Computed values

formula & symmetry & system & theory & remark & result & measured \\
\hline
Ga$_4$SbAs$_3$ & No. 215 & -3% uniaxial strain along [110] & DFT (PBEsol) & - & ΔE vs. the undeformed cell 7.186 meV/atom; axial stress under uniaxial loading (tensile positive) -3.222 GPa & - \\
CsNbO3 & Amm2 & - & MACE-MPA-0 (machine-learned potential) & - & volume per atom 20.2 Å3/atom & CsNbO3 (P21/c): volume 18.67 Å³/atom (diffraction) \\
Al4GaN5 & R3m & -1.6% biaxial strain in the (0001) plane & DFT (PBEsol) & - & effective mass of electrons 0.38 m0 & - \\
ZrRuBi & No. 189 & - & SCAN & doubtful: it includes the strain energy of another functional's geometry & formation energy from the elements -0.22 eV/atom & - \\
Mg$_3$SnS$_2$Te$_2$ & No. 123 & - & DFT (PBEsol) & - & formation energy from the elements -0.81 eV/atom & - \\
CdMg3Te4 & P-4m2 & - & r²SCAN+D3(BJ)-ATM & - & calculated E$_{gap}$ 2.51 eV & CdMg3Te4 (alloy, F-43m): band gap 2.8 eV (film) \\
Sr$_3$Zr$_3$Sn$_2$C$_2$ & No. 115 & - & PET-MAD-S 1.6 (machine-learned potential) & - & formation energy from the elements -0.29 eV/atom & - \\
ScInO3 & R32 & +2% biaxial strain in the (0001) plane & DFT (PBE) & - & effective mass of electrons 0.33 m0 & - \\
Ga2SeS & P-6m2 & - & PET-OMat-S+D3(BJ) (machine-learned potential) & - & volume per atom 23.0 Å3/atom & - \\
colquiriite LiCaAlF$_6$ & - & - & PBE0@PBE & - & calculated E$_{gap}$ 10.66 eV & optical gap 11.07 eV (VUV absorption edge at 112 nm) \\
InBaF3 & Pm-3m, cubic & - & DFT (PBE) & - & crystallographic density D$_x$ 4.681 g/cm3; ⟨d$_{NN}$⟩ 2.591 angstrom; cell parameter a 4.786 angstrom; average nearest-neighbor distance at the 6-coordinate In site 2.393 angstrom & - \\
gamma-TiCu & - & at 2 GPa & rev-vdW-DF2 & - & DOS within ~0.2 eV of E$_F$ 0.609 states/eV per atom; average Fermi velocity 3.771 10⁵ m/s & - \\
BaHgF$_4$ & No. 166 & - & DFT (PBEsol) & - & volume per atom 16.9 Å3/atom & - \\
MnP-type NiSi & No. 62 & - & DFT (PBEsol) & doubtful: the k-mesh, or the interpolation on it, may be too coarse & DOS within ~0.2 eV of E$_F$ 0.267 states/eV per atom & - \\
SiO2 & Cc & at 6 GPa & DFT (PBEsol) & - & volume per atom 12.5 Å3/atom & SiO2 (Cc) at ambient pressure: volume 14.65 Å³/atom (diffraction) \\
wurtzite AlSb & No. 186 & +2.4% biaxial strain in the (0001) plane, other dimensions held & DFT (PBEsol) & without LO-TO splitting & top zone-centre optical mode 305 cm⁻¹ & unstrained AlSb (F-43m): highest zone-centre phonon 319 cm⁻¹ (infrared reststrahlen reflectivity) \\
YNi$_2$Si$_2$ & No. 139 & -2% uniaxial strain along [001] & DFT (PBEsol) & - & cell parameter a 3.953 angstrom; unit-cell parameter c 9.254 angstrom; crystallographic density D$_x$ 6.028 g/cm3; ⟨d$_{NN}$⟩ 2.426 angstrom; minimum first-shell distance around Y 3.038 angstrom; maximum distance from Y to its first-shell neighbors 3.043 angstrom & unstrained YNi2Si2 (I4/mmm): a = 3.955, c = 9.568 Å (powder, X-ray diffraction) \\
IrAl$_3$ & No. 166 & - & vdW-DF-cx & doubtful & average Fermi velocity 6.290 10⁵ m/s & - \\
RbCuO & No. 139 & started as I-4m2 & DFT (PBEsol) & - & formation energy from the elements -0.93 eV/atom & - \\
Sn$_2$Cd$_2$S$_3$Te & - & 2D sheet & rev-vdW-DF2 & doubtful & vacuum work function 4.44 eV & - \\
ZnGeN2 & R3m & -2% uniaxial strain along [0001] & DFT (PBEsol) & - & volume per atom 11.4 Å3/atom & unstrained ZnGeN2 (Pna21): volume 11.40 Å³/atom (diffraction) \\
Ba2FeNbO6 & P4/mmm & - & DFT (PBEsol) & not the ground state & volume per atom 13.1 Å3/atom & - \\
MgZnSiGeO$_6$ & No. 146 & +3% biaxial strain in the (0001) plane, other dimensions held & DFT (PBEsol) & doubtful & hole effective mass m$_h$* harmonically averaged over directions 3.266 m0 & - \\
BaMoP2O8 & C2/m & +0.8% biaxial strain in the (001) plane & PET-OMat-S (machine-learned potential) & - & ΔE vs. the undeformed cell 0.762 meV/atom; mean biaxial stress (tension positive) 1.005 GPa & - \\
CuPt-ordered Ga$_2$AsSb & No. 160 & - & r2SCAN meta-GGA & doubtful: it includes the strain energy of another functional's geometry & formation energy from the elements -0.30 eV/atom & - \\
LiMg$_2$ & No. 164 & - & PET-OMat-S (machine-learned potential) & - & bulk modulus 26 GPa & - \\
inverse perovskite Ba$_3$PbO & No. 221 & -1.6% biaxial strain in the (001) plane & RPBE & - & ΔE vs. the undeformed cell 3.672 meV/atom; mean biaxial stress (tension positive) -1.086 GPa & - \\
Sc2InN3 & Immm & at 6 GPa & HSEsol & - & calculated E$_{gap}$ 2.18 eV & - \\
ZrReS$_4$ & No. 187 & +1% biaxial strain in the (0001) plane, other dimensions held & PBE+D3(BJ) & - & DOS within ~0.2 eV of E$_F$ 0.575 states/eV per atom; ΔE vs. the undeformed cell 2.508 meV/atom; mean biaxial stress (tension positive) 2.291 GPa & - \\
CrMnO4 & Cmmm & at 15 GPa & r2SCAN meta-GGA & - & net magnetization 0.17 μB per atom & Mn0.5Cr0.5O2 (alloy, orthorhombically distorted rutile, CaCl2 type, Pnnm) at ambient pressure: saturation moment per atom 0.107 μB \\
YSbTe$_2$Se & - & 2D sheet & HSE06 hybrid DFT & doubtful & electron affinity 4.79 eV & - \\
BiSbSeTe$_2$ & No. 160 & at 3 GPa & PBE+D3 & - & lowest zone-center optical phonon frequency (negative if imaginary) 51.64 cm⁻¹ & - \\